Computed values

PET-OMat-S (machine-learned potential) gives KNa2Au3AsP [Cm] (R3m order) a volume of 25 Å^3/atom. DFT-PBEsol predicts that CrBaF6 [#225] (spins up-up-down) has a volume of 21 Å^3/atom. Measurements on CrBaF6 (R-3m) find a volume of 13.83 Å³/atom (diffraction). SOGGA11 predicts that Hg2MgS2Se [#36] has an orientationally averaged effective hole mass (harmonic average) of 0.510 m0. HSEsol predicts that LiO2I [#15] has a calculated E_gap of 1.1 eV. DFT-PBEsol predicts that C14 TaCo2 [P63/mmc] (+4.5% uniaxial strain along [11-20]) has a volume of 12 Å^3/atom. As measured, unstrained TaCo2 (Fd-3m) has a volume of 12.59 Å³/atom (diffraction). DFT-HSE06 predicts that TiPtAg2 [P21/m] has a N(E) within ~0.2 eV of EF of 0.333 states/eV per atom. SevenNet-0 (machine-learned potential) predicts that YBa4AsO8 [#65] has a volume of 17 Å^3/atom. PET-OMat-S (machine-learned potential) predicts that GaMgAg2La4 [#166] has a min. optical phonon freq. at Γ (imag. as negative) of 35.28 cm⁻¹. PET-OMat-S (machine-learned potential) predicts that Co2SnSeS2 [#12] has an enthalpy of formation of -0.3 eV/atom. r2SCAN-L gives A15 Cr3Si a volume of 11 Å^3/atom. In experiments on it, the volume is 11.81 Å³/atom (diffraction). DFT-PBEsol gives Al2LuCNO [#166] an enthalpy of formation of -1.6 eV/atom. DFT-r2SCAN gives Ti2RuC [P63/mmc] a bulk modulus K of 217 GPa.